At the DFT-PBEsol level, anatase TiO2 [I41/amd] (+1% equibiaxial strain in (001)) shows an atomic volume of 11.4 A^3/atom. In the lab, unstrained TiO2 (I41/amd) shows a volume of 11.36 Å³/atom (diffraction).
At the DFT-PBEsol level, SnTi2SrO6 [P4/mmm] shows an atomic volume of 11.9 A^3/atom.
According to PW91, Al5CoW2 [P4/mmm] has an atomic volume of 14.7 A^3/atom.
At the PET-MAD-S 1.6 (machine-learned potential) level, PbLi4Se2I2 [P4/mmm] (uniaxially strained by +1.2% along [100]) shows an atomic volume of 27.9 A^3/atom.
According to MACE-MPA-0+D3(BJ) (machine-learned potential), Hg4Mg2Se3Te3 [P3m1] has an atomic volume of 31.5 A^3/atom.
At the DFT (LDA) level, PdK2C2 [P-3m1] shows an atomic volume of 22.1 A^3/atom.
According to DFT (LDA), In2SbAs [P-4m2] (+3% equibiaxial strain in (001)) has an atomic volume of 31.4 A^3/atom.
At the PET-MAD-S 1.6 (machine-learned potential) level, Pt3Se4Te2 [C2/m] (under 0.5 GPa pressure) shows an atomic volume of 23.5 A^3/atom.